Calculated properties

compound	space group	case	functional	remark	result	lab value
ordered Sc0.25In0.5Ga0.25N	C2/m	under biaxial strain of +1.5% in the (010) plane	r²SCAN	-	lowest zone-centre optic mode frequency (negative when imaginary) -43.31 cm-1; ε∞ (isotropic average) 8.836; direction-averaged n(0) 2.973	-
AlN	Fm-3m	-2% biaxial strain in the (110) plane	B1WC	-	theoretical smallest direct gap 7.523 eV	AlN (F-43m): smallest direct gap 5.93 eV (film, spectroscopic ellipsometry)
InNaLi2Cl6	R3	-2.4% biaxial strain in (10-10), no Poisson relaxation	PBEsol	-	lowest zone-centre optic mode frequency (negative when imaginary) 91.85 cm-1	-
ZnTiZr	I4mm	-	PBEsol	-	lowest zone-centre optic mode frequency (negative when imaginary) 160.4 cm-1	-
Sr3CaAu	Pm-3m	-	vdW-DF-cx	without LO-TO splitting	highest optical phonon frequency at Γ 173 cm-1	-
SrBa2O3	Cmcm	at a pressure of 1.5 GPa	rigid-ion Morse (force field)	-	volume 19.2 A^3/atom	-
SnRh	P6_3/mmc	-	PET-OMAD-S (machine-learned potential)	-	lowest zone-centre optic mode frequency (negative when imaginary) 145.5 cm-1	-
In4NSbPAs	Cm	-	HSE06	-	energy of mixing ΔE_mix (reference states: In4NP2As and In4NSb2As, both in space group Cm) -5.860 meV atom⁻¹	-
α-gallium mononitride	-	+2.25% shear, axes [1-100] and [11-20]	PBEsol	without LO-TO splitting	highest optical phonon frequency at Γ 677 cm-1	unstrained GaN (P63mc): highest zone-centre phonon 692 cm⁻¹ (300 K, inelastic x-ray scattering)
InSBr (indium thiobromide)	Pmn2_1	-	rVV10	-	lowest zone-centre optic mode frequency (negative when imaginary) 34.59 cm-1	-
ZnCuPtSr	R3m	-	HSEsol	-	theoretical E_gap 0.00 eV	-
InV3O6	R3	-	PBEsol	-	total magnetic moment per atom 0.60 μB/atom	-